Calculated properties

- ordered NbSe1.5Te0.5, 2D sheet, biaxial strain ε∥ = +1%: r2SCAN calculated band gap 0.00 eV
- VNbTiSi6 (P2): PBEsol formation energy -0.63 eV/atom
- Si8Ge3C3Sn2 (P3m1), +2% uniaxial strain parallel to [0001]: PBE mean transverse strain -0.652 %
- WC (Cmcm), in the unit cell of WB: LAK density of states within about 0.2 eV of the Fermi level 0.371 states/eV per atom, mean Fermi velocity 7.079 10⁵ m/s
- pyrite-type RuS2 (Pa-3): r2SCAN electron effective mass 0.36 m_e
- D03 Fe3Si: LDA magnetic moment 1.27 μB/atom [experiment: saturation moment per atom 1.15 μB (D0_3, polycrystal, 300 K, MPMS magnetometry)]
- Mn2K3O4 (Fddd): PBE+U volume 17.2 Å³/atom
- body-centered cubic Nb: r2SCAN volume 18.0 Å³/atom [experiment: volume 18.07 Å³/atom (diffraction)]
- CuAl (P4/mmm), (110) biaxial strain, ε = +1%: PBEsol density of states within about 0.2 eV of the Fermi level 0.316 states/eV per atom, mean Fermi velocity 9.870 10⁵ m/s, energy relative to the unstrained cell 2.281 meV/atom, mean in-plane stress, positive in tension 2.536 GPa
- MgPdTe4 (P21/c): PBEsol volume 26.4 Å³/atom
- vacancy-ordered double perovskite SnCs2Cl6, (001) biaxial strain, ε = +1.2%: vdW-DF-cx (remark: doubtful) hole mass (harmonic mean over directions) 1.691 m_e
- TaPbTe3 (P63/mmc), at 3 GPa: WC density of states within about 0.2 eV of the Fermi level 0.532 states/eV per atom
- ordered Sn0.5Ge0.5O2 (Cmmm), +1.2% uniaxial strain parallel to [010]: HSE06@PBE calculated smallest direct gap 2.744 eV
- Al2ZnSe4 (I-4): PBE (remark: doubtful) hole mass (harmonic mean over directions) 0.431 m_e
- Y3BiO4Se2 (Amm2), +1% biaxial strain in the (010) plane: PET-MAD-S 1.6 (machine-learned potential) volume 18.1 Å³/atom
- ZrSi4C5 (P3m1): GFN1-xTB (tight binding) electron effective mass 3.80 m_e
- fluorite-type CoSi2 (Fm-3m), (001) biaxial strain, ε = -1.5%: LDA volume 12.2 Å³/atom [experiment: unstrained CoSi2 (Fm-3m): volume 12.87 Å³/atom (diffraction)]
- Hg4SSeTe2 (P3m1): Stillinger-Weber (force field) shear modulus (Hill average) 16.24 GPa, Young's modulus (Hill average) 43.85 GPa, elastic constant C11 70.03 GPa, elastic constant C12 38.84 GPa, elastic constant C13 35.86 GPa, elastic constant C33 77.35 GPa
- YAl4N5 (R-3m): PET-OMat-S (machine-learned potential) formation energy -1.19 eV/atom
- W2Mo2Ru3Rh (Pm), -1.2% uniaxial strain along [100]: PET-OMat-S (machine-learned potential) volume 14.9 Å³/atom
- ordered Cd0.5Zn0.5S (P-4m2), (001) biaxial strain, ε = +2.25%: Stillinger-Weber (force field) energy relative to the unstrained cell 8.556 meV/atom, mean in-plane stress, positive in tension 2.689 GPa
- FeB-type TiSi (Pnma): PBEsol volume 14.5 Å³/atom
- ordered ReS1.5Se0.5, 2D sheet: PBEsol+SOC (remark: doubtful) work function 4.32 eV
- GeSSe, 2D sheet: PBEsol (remark: without LO-TO splitting) highest zone-center phonon 362 cm-1
- sulvanite-type NbCu3S4, +2% [001] uniaxial strain, lateral dimensions fixed: r2SCAN (remark: without LO-TO splitting) highest zone-center phonon 432 cm-1 [experiment: unstrained NbCu3S4 (P-43m): highest zone-centre phonon 440 cm⁻¹ (infrared reflectivity)]
- ordered GaP0.75As0.25 (Pmm2): LDA volume 20.2 Å³/atom
- WTaB4 (P-6m2), in the unit cell of ZrWB4: vdW-DF-C09 density of states within about 0.4 eV of the Fermi level 0.263 states/eV per atom
- Ni4SiV3 (Pm): PET-OMat-S (machine-learned potential) (remark: without LO-TO splitting) highest zone-center phonon 361 cm-1
- Hg4S2TeSe (P-4m2): r2SCAN calculated band gap 0.00 eV
- Ca4CSI2 (C2/m): PBE volume 27.0 Å³/atom
- ordered Si0.1Ge0.9 (Imm2), (100) biaxial strain, ε = -0.5%: PBEsol calculated smallest direct gap 0.278 eV
- ZnGeSi2O7 (C2), in the unit cell of ZnSnSi2O7: MACE-MPA-0 (machine-learned potential) (remark: without LO-TO splitting) highest zone-center phonon 1019 cm-1